Simulation summary

Formula  Symmetry  System  Method  Remark  Result  measured
Fe2Co5Pt  R3m  aluminum substituting for cobalt (Al_Co) (next to 6 Co and 6 Fe), 20% Al  BEEF-vdW  -  DOS within ~0.4 eV of E_F 1.092 states/eV per atom; spin polarisation of the electronic states near the Fermi level -44.55 %; net μ_spin per cell 10.25 μ_B; highest spin magnetic moment among all atomic sites 1.884 μ_B  -
MgCd2ZnO4  C2/m  -  HSE06  -  a 10.62 Å; lattice constant b 3.152 Å; cell length c 5.457 Å  -
Pd5CuIn4 (110)  P4/mmm  9.1 Å film  HSE06  doubtful  DOS within ~0.2 eV of E_F 0.366 states/eV per atom  -
In3Ga3N2As4  Cm  C substituting for N, 1 in 6  HSE06  doubtful: the cell isn't fully relaxed  energy of substitution 2.00 eV  -
CaMgSi2P4  I-4  (100) surface, 6.3 Å film  r2SCAN  -  ionization potential 5.61 eV  -
TaNiSi (100)  Pnma  12.3 Å film  PBEsol  -  specific surface energy 3.23 J m⁻²  -
GeSbTe3  -  arsenic substituting for germanium (As_Ge) in a sheet, 25% As  r2SCAN  -  work function φ 4.98 eV  -
Ba2Cu3NiP8  P-4m2  -  PBEsol  -  heat of formation -0.57 eV/atom  -
Ga5AlN5As  P3  -  PBEsol  -  calculated largest gap near E_F 1.282 eV; calculated occupied-unoccupied gap 1.282 eV  -
Sr3PbTe4  Pmmm  neutral Pb vacancy, 32-atom cell, from the pure elements  HSE06  doubtful: it includes the strain energy of another functional's geometry  energy of formation 3.17 eV  -
Fr2NbSeBr5  I4mm  (100) surface, 15.1 Å film  r2SCAN  -  specific surface energy 0.11 J m⁻²  -
MnNi5 (100)  Cmmm  5.2 Å film  r2SCAN  -  mean NN distance 2.433 Å; film thickness (nucleus to nucleus) 3.673 Å; separation of the closest pair of atoms 2.363 Å  -
AuCu2Zn (100)  I4/mmm  7.5 Å film  PBEsol+D3  doubtful: the k-mesh, or the interpolation on it, may be too coarse  DOS within ~0.2 eV of E_F 0.316 states/eV per atom  -
Cu2In  Cmcm  (001) surface, 8.5 Å film  BEEF-vdW  -  work function φ 4.54 eV  -
La2AuZn4Al3  P-4m2  neutral aluminum vacancy defect (Vac_Al) (5-fold site), 30-atom cell, from the pure elements  r2SCAN+SOC  doubtful: it includes the strain energy of another functional's geometry  energy of formation 1.57 eV  -
BaCaZnBi2  Cmc2_1  germanium substituting for bismuth (Ge_Bi) (8-fold site), 1 in 12  HSE06  -  calculated largest gap near E_F 0.228 eV; calculated occupied-unoccupied gap 0.000 eV  -
CdIn4As4Se (11-20)  R3m  4.3 Å film  HSE06  -  electron affinity (EA) 3.39 eV  -
LaAgCuGe2  I-4m2  -  r2SCAN  -  volume per atom 19.6 A^3/atom  -
SnO2 (100)  Pnma  9.2 Å film  HSE06  -  mean NN distance 2.011 Å; film thickness (nucleus to nucleus) 8.384 Å; separation of the closest pair of atoms 1.973 Å  -
AuAl (001)  P4/nmm  15.8 Å film  WC  -  DOS within ~0.2 eV of E_F 0.245 states/eV per atom  -
PtPdAgB (11-20)  R3m  6.1 Å film  HSE06  -  work function φ 4.77 eV  -
Cd4Zn3SeS6  C2  middle pair  optB88-vdW  doubtful: it includes the strain energy of another functional's geometry  energy change ΔE on forming the pair from isolated defects 0.005 eV  -
AlB2  P6/mmm  Hf substituting for Al, 1 in 18  r2SCAN+SOC  doubtful  energy of substitution -1.88 eV  -
RuAl2  I4/mmm  -  BEEF-vdW  -  calculated band gap E_g 0.00 eV  RuAl2 (Fddd): band gap 0.3 eV (polycrystal, 95% dense, Arrhenius fit of resistivity above 500 K)
PuRu (110)  Pm-3m  7.0 Å film  PBEsol  doubtful  net magnetization 2.14 μ_B/atom  -
Cu2PS4 (101)  I-42m  13.8 Å film  LDA  -  DOS within ~0.2 eV of E_F 0.891 states/eV per atom  -
NpSb (001)  Fm-3m  12.2 Å film  PBEsol+SOC  -  calculated band gap E_g 0.00 eV  -
Ca4H6BrCl  C2/m  -  r2SCAN  -  bulk modulus 46 GPa  -
Mg3IrCu2  P-3m1  -  r2SCAN  -  a 4.386 Å; cell length c 10.77 Å  -
HfNiAl  P-62m  Fe substituting for Ni (6-fold site), 1 in 9  r2SCAN  -  DOS within ~0.4 eV of E_F 0.492 states/eV per atom  -
MnRuRh2Ga2  Cm  -  HSE06  -  heat of formation -0.72 eV/atom  -
Nb3Mo3AgAl  R3  rhenium substituting for molybdenum (Re_Mo), 8.33% Re  r2SCAN  -  DOS within ~0.4 eV of E_F 0.960 states/eV per atom  -